Computed values

| Compound | Symmetry | System | measured | Method | Remark | Result |
|---|---|---|---|---|---|---|
| MoS<sub>7</sub>TeW<sub>3</sub> | - | nanosheet, under an in-plane biaxial strain of -2.4% | - | GFN1-xTB (tight binding) | - | E<sub>strained</sub> − E<sub>unstrained</sub> 13.65 meV atom⁻¹; average in-plane stress σ<sub>2D</sub> (+ tensile, − compressive) -3.182 N/m |
| MnMo | P4/mmm | - | - | r2SCAN meta-GGA | - | density of states N(E) averaged over approximately E<sub>F</sub> ± 0.4 eV 1.094 states/eV per atom; maximum spin magnetic moment on a single atom 1.815 μB |
| Cd<sub>2</sub>MgO<sub>3</sub> | P-3m1 | - | - | DFT (PBE) | - | lowest zone-centre optic mode frequency (negative when imaginary) 87.69 1/cm |
| cubic Ag<sub>2</sub>O | Pn-3m | -1.5% equibiaxial strain in (001) | unstrained Ag2O (Pn-3m): volume = 17.98 Å³/atom (diffraction) | PET-OMat-S (machine-learned potential) | - | mean atomic volume 18.5 A^3/atom |
| BaPd<sub>5</sub> | P6/mmm | - | - | DFT (PBEsol) | - | density of states N(E) averaged over approximately E<sub>F</sub> ± 0.2 eV 0.936 states/eV per atom; shear modulus (VRH average) 49.47 GPa; Hill-averaged Young's modulus 130.8 GPa; C<sub>11</sub> 165.7 GPa; C<sub>12</sub> 86.15 GPa; C<sub>13</sub> 96.63 GPa |
| BaO<sub>6</sub>SrTi<sub>2</sub> | Amm2 | -1.5% equibiaxial strain in (001) | - | DFT (PBE) | - | longest Ba bond length in the first coordination shell 3.027 Å; out-of-plane strain normal to (001) 5.099 % |
| Sr2RuTaO6 | P4/mmm | - | - | MACE-MPA-0 (machine-learned potential) | - | mean atomic volume 13.3 A^3/atom |
| Al<sub>4</sub>AsP<sub>2</sub>Sb | P-42m | - | - | DFT (PBE) | - | electron effective mass m* 0.20 mₑ |
| Al<sub>3</sub>O<sub>12</sub>Y<sub>5</sub> | P-1 | - | - | MACE-MPA-0 (machine-learned potential) | - | mean atomic volume 11.6 A^3/atom |
| AlBr<sub>4</sub>Li | P-4m2 | - | - | PBE+D3(BJ) | - | mean atomic volume 24.5 A^3/atom |
| nevskite (BiSe) | - | (0001) in-plane biaxial strain of +1%, no out-of-plane cell relaxation | - | r2SCAN+D3(BJ) | - | average nearest-neighbor distance ⟨d<sub>NN</sub>⟩ 2.935 Å; minimum distance from Se to its nearest neighbors 2.870 Å; longest Se bond length in the first coordination shell 3.111 Å |
| HfZrVN3 | P-3m1 | - | - | MACE-MPA-0 (machine-learned potential) | without LO-TO splitting | ω<sub>max</sub>(Γ) 460 1/cm |
| rhombohedral BaTiO3 | R3m | -1.2% biaxial strain in the (0001) plane | unstrained BaTiO3 (tetragonal, P4mm): smallest direct gap = 3.05 eV (single crystal, 298 K, from k^2 extrapolation, optical absorption edge) | GW (G0W0@LDA) | - | calculated minimum direct band gap 4.501 eV |
| MnPtSb | P-43m | - | MnPtSb (half-Heusler, F-43m): ordered moment = 4.02 μB (for Mn, spin moment only, XMCD sum rules) | DFT-LDA | - | degree of spin polarisation around E<sub>F</sub> 7.20 %; maximum spin magnetic moment on a single atom 3.578 μB |
| NbPtS2Se2 | C2/m | - | - | rVV10 | - | formation energy from the elements -0.54 eV/atom |
| CoFe<sub>4</sub>Ni<sub>3</sub> | P4mm | -1.2% equibiaxial strain in (100) | - | DFT (PBEsol) | - | c-axis lattice parameter 14.33 Å; crystal density 8.982 g/cc; average nearest-neighbor distance ⟨d<sub>NN</sub>⟩ 2.407 Å; minimum distance from Fe to its nearest neighbors 2.407 Å; longest Fe bond length in the first coordination shell 2.558 Å; out-of-plane strain normal to (100) 0.825 % |